With GGA-PBE, we obtain for a nanosheet of ordered InSe₀.₅S₀.₅ [R3m] (1L) a computed smallest direct gap of 1.803 eV. With GGA-PBEsol, we obtain for a (001) slab of ordered Mg₀.₅Zn₀.₅O [I4₁/amd] (8.5-Å-thick slab) a computed smallest direct gap of 2.772 eV. Experiment gives Mg0.5Zn0.5O (alloy, P63mc) a band gap of 4.5 eV (film). Calculations on a (0001) slab of β-Ge₃N₄ (4.6-Å-thick slab) with LDA yield a computed smallest direct gap of 0.344 eV. Calculations on a slab model of the (112̄0) surface of ordered Mg₀.₅Zn₀.₅Se (~8 Å thick, outermost Se replaced by Te) with GGA-PBE yield a computed smallest direct gap of 2.424 eV. With GGA-PBE, we obtain for the (001) surface of AgTcO4 [I41/a] (11.1 Å film) a computed smallest direct gap of 1.276 eV. Calculations on the (11-20) surface of SnSi3 [R3m] (12.2 Å film, hydrogen-capped) with r²SCAN yield a computed smallest direct gap of 1.111 eV. Calculations on a (112̄0) slab of ordered Ga₀.₇₅Al₀.₂₅As [R3m] (6.0-Å-thick slab) with LDA yield a computed smallest direct gap of 0.456 eV. As measured, Ga0.75Al0.25As (alloy, F-43m) has a band gap of 1.81 eV (film, 300 K, direct, reflectivity). With HSE06@PBE, we obtain for a sheet of ZrSSe [C2/m] (2 layers) a computed smallest direct gap of 1.519 eV. Calculations on 2H-SiC [P63mc] with GLLB-SC yield a computed smallest direct gap of 5.483 eV. When SiC (cubic, F-43m) is measured, the smallest direct gap is 6.0 eV (300 K). With LDA, we obtain for a (101̄1) slab of akimotoite (MgSiO₃) [R3̄] (7.8-Å-thick slab) a computed smallest direct gap of 3.325 eV. In experiments on bulk MgSiO3 (enstatite, Pbca), the band gap is 8.8 eV (300 K, normal-incidence specular reflectance). Calculations on a nanosheet of 3R-MoTe₂ (2 layers thick) with HSE06@PBE yield a computed smallest direct gap of 1.523 eV. Measurements on MoTe2 (P63/mmc) find a smallest direct gap of 1.06 eV (roughly, as the A exciton's energy, at an unstated temperature, by spectroscopic ellipsometry, on exfoliated multilayer flakes). Calculations on a (112̄0) slab of GaAlO₃ [R3m] (10.8-Å-thick slab) with HSE06@PBE yield a computed smallest direct gap of 4.079 eV. When GaAlO3 (alloy, R-3c) is measured, the band gap is 6.45 eV (film, XPS energy-loss onset). Calculations on ordered Cd₀.₂₅Zn₀.₇₅O [Cm] with GGA-PBE yield a computed smallest direct gap of 0.354 eV. Experiment gives Cd0.25Zn0.75O (alloy, P63mc) a band gap of 2.46 eV (film, near-band-edge luminescence). Calculations on the (010) surface of In2GaP3 [Imm2] (18.2 Å film) with LDA yield a computed smallest direct gap of 0.946 eV. With GGA-PBE, we obtain for a (100) slab of ordered Ga₀.₅Al₀.₅N [Pmn2₁] (9.5-Å-thick slab) a computed smallest direct gap of 2.314 eV. Calculations on a (100) slab of AlPO₄ [I4̄] (10.1-Å-thick slab) with HSE06@PBE yield a computed smallest direct gap of 5.752 eV. Calculations on a (112̄0) slab of ordered Ga₀.₂₅In₀.₇₅As [R3m] (4.3-Å-thick slab) with HSE06+D3(BJ)-ATM yield a computed smallest direct gap of 2.253 eV. In experiments on bulk Ga0.25In0.75As (alloy, F-43m), the band gap is 0.57 eV (13 K, photoluminescence). Calculations on BiSbS2I2 [Pmc21] with HSE06@PBE yield a computed smallest direct gap of 2.371 eV. With GGA-PBEsol, we obtain for a (112̄0) slab of Na₂PdC₂ [P3̄m1] (8.9-Å-thick slab) a computed smallest direct gap of 0.589 eV. In the lab, bulk Na2PdC2 (P-3m1) shows a smallest direct gap of 2.09 eV (powder, diffuse reflectance). Calculations on a nanosheet of SnBiSbTe₄ [R3m] (1L) with LDA yield a computed smallest direct gap of 0.862 eV. Calculations on a (010) slab of Li₂PdO₂ [Immm] (5.7-Å-thick slab) with GGA-PBE yield a computed smallest direct gap of 1.395 eV. Calculations on a (110) slab of zinc-blende GaP (3.8-Å-thick slab) with GGA-PBEsol yield a computed smallest direct gap of 1.994 eV. As measured, bulk GaP (F-43m) has a smallest direct gap of 2.77 eV (298 K, spectroscopic ellipsometry). With r²SCAN, we obtain for stishovite (SiO₂) [P4₂/mnm] a computed smallest direct gap of 6.513 eV. When it is measured, the optical gap is 8.75 eV (single crystal, 290 K, optical absorption threshold). With HSE06@PBE, we obtain for a (001) slab of KNaTe [Pnma] (18.7-Å-thick slab) a computed smallest direct gap of 2.514 eV. Calculations on the (001) surface of Ge [Cmcm] (13.2 Å film, hydrogen-capped) with GGA-PBEsol (remark: doubtful: the k-points may have missed a band edge, or a crossing of bands) yield a computed smallest direct gap of 0.371 eV. With HSE06@PBE, we obtain for a (112̄0) slab of SrCdZnAs₂ [P3m1] (6.5-Å-thick slab) a computed smallest direct gap of 1.000 eV. Calculations on a (010) slab of ordered In₀.₅Ga₀.₅N [Cm] (6.7-Å-thick slab) with PBE0@PBE yield a computed smallest direct gap of 2.536 eV. In the lab, In0.5Ga0.5N (alloy, wurtzite, P63mc) shows a band gap of 1.75 eV (film, 295 K, optical absorption). Calculations on the (001) surface of Al4GeO8 [C2/m] (22.7 Å film) with GGA-PBEsol yield a computed smallest direct gap of 2.121 eV. Calculations on a nanosheet of 2H-WTe₂ [P6₃/mmc] (2 layers thick) with optB88-vdW yield a computed smallest direct gap of 1.086 eV. Calculations on a (111) slab of diamond (C) (film thickness: 14.4 Å, termination: H) with HSE06@PBE yield a computed smallest direct gap of 3.316 eV. Experiment gives bulk C (diamond, Fd-3m) a smallest direct gap of 7.02 eV (single crystal, 295 K, reflectance). Calculations on a nanosheet of α-TiNBr (2 layers thick) with LDA yield a computed smallest direct gap of 0.504 eV. With PBE+D3(BJ), we obtain for Sn2PtSSe5 [Cm] a computed smallest direct gap of 0.814 eV.